DFT results

According to vdW-DF2, BaMg5P4 (P-3m1) (+1.5% uniaxial strain along [1-100]) has a mean atomic volume of 23.3 A^3/atom. At the HLE17 level, GaInS2 (R3m, No. 160) (biaxial ε∥ = -1%, (0001) plane) shows a calculated min. direct gap of 1.762 eV. According to r²SCAN+SOC, Y2In3Al3 (Pmmm) has a formation energy per atom of -0.45 eV/atom. According to r²SCAN+rVV10, perovskite FeO3Sr has a mean atomic volume of 11.2 A^3/atom. At the DFT (r2SCAN) level, GaMoW (I4mm, No. 107) (remark: doubtful) shows an electron-phonon resistivity at 300 K of 64.8 μΩ·cm. At the DFT (PBEsol) level, BiInO2Y6 (Fm-3m, No. 225) (ε_[110] = -0.5%, uniaxial) (remark: without LO-TO splitting) shows a highest phonon wavenumber at q = 0 (without LO–TO splitting) of 386 1/cm. At the TM level, MgO3Ti (Cmcm, No. 63) shows a hole effective mass mh* harmonically averaged over directions of 0.778 m_e. At the hybrid DFT (HSE06) level, CoMo2Rh (Pmmm, No. 47) (ε_[001] = +1.2%, uniaxial) shows a calculated bandgap energy of 0.00 eV. According to DFT (PBEsol), kotulskite (PdTe) (P63/mmc) has an electronic density of states near the Fermi level (within about 0.2 eV) of 0.508 states/eV per atom and a mean magnitude of the group velocity on the Fermi surface of 5.911 10⁵ m/s. At the DFT (LDA) level, C5CrSi3Ti (P3m1, No. 156) shows a mean atomic volume of 10.8 A^3/atom. According to DFT (PBEsol), Ge2Ir6Si (P-6, No. 174) (remark: without LO-TO splitting) has a highest phonon wavenumber at q = 0 (without LO–TO splitting) of 398 1/cm. According to DFT (PBEsol), N3Nb2Ta (P63/mmc, No. 194) has an e-ph resistivity at 300 K (I ∥ ab) of 17.22 μΩ·cm, a c-axis ρe-ph at 300 K of 18.79 μΩ·cm, a λe-ph of 0.180 and a 300 K electron mean free path of 14.99 nm. At the evGW@r²SCAN level, AlP (P42/mnm, No. 136) shows a calculated min. direct gap of 3.023 eV. As measured, AlP (zincblende, F-43m) has a smallest direct gap of 3.63 eV (at zone centre, extrapolated to 0 K). According to rVV10, Ge3Sb2SeTe5 (R3m, No. 160) has an electronic density of states near the Fermi level (within about 0.4 eV) of 0.281 states/eV per atom, an isotropic shear modulus μ (Hill approximation) of 18.24 GPa, a polycrystalline Young's modulus (Hill) of 46.25 GPa, an elastic tensor component C11 of 66.78 GPa, an elastic tensor component C12 of 25.63 GPa and an elastic tensor component C13 of 21.79 GPa. According to hybrid DFT (HSE06), CdMgTe2 (P4/mmm) (remark: without LO-TO splitting) has a highest phonon wavenumber at q = 0 (without LO–TO splitting) of 139 1/cm. According to hybrid DFT (HSE06), beta-HgS (ε_[001] = +1%, uniaxial) has a calculated bandgap energy of 0.39 eV. When HgS (F-43m) is measured, the optical gap is 0.54 eV (film, absorption edge from transmission and reflection).